Simulation summary

When BaCdCl4 (I4_1/a) is calculated with r²SCAN+U ΔSCF, scaled to measurement, the est. first 4f-to-5d transition energy of Ce(III) in absorption is 3.81 eV. When barium zinc orthosilicate (P6_3) is calculated with r²SCAN+U ΔSCF, scaled to measurement, the est. first 4f-to-5d transition energy of Ce(III) in absorption is 3.73 eV. When delta′-strontium metasilicate is calculated with r²SCAN+U ΔSCF, scaled to measurement, the est. first 4f-to-5d transition energy of Ce(III) in absorption is 3.78 eV. When Lu2Sn2O7 (Fd-3m) is calculated with PBEsol ΔSCF, scaled to measurement, the est. first 4f-to-5d transition energy of Ce(III) in absorption is 3.14 eV. We ran r²SCAN+U ΔSCF, scaled to measurement on perovskite lanthanum yttrium oxide (site: Y) and found that its est. first 4f-to-5d transition energy of Ce(III) in absorption is 2.52 eV. When Sr2OsH6 (Fm-3m) is calculated with PBEsol ΔSCF, scaled to measurement, the est. first 4f-to-5d transition energy of Ce(III) in absorption is 3.11 eV. We ran r²SCAN+U ΔSCF, scaled to measurement on Sr3Ga3Ge2SbO14 (P321) and found that its est. first 4f-to-5d transition energy of Ce(III) in absorption is 3.59 eV. We ran PBEsol ΔSCF, scaled to measurement on calcium scandate (Pnma) and found that its est. first 4f-to-5d transition energy of Ce(III) in absorption is 2.53 eV.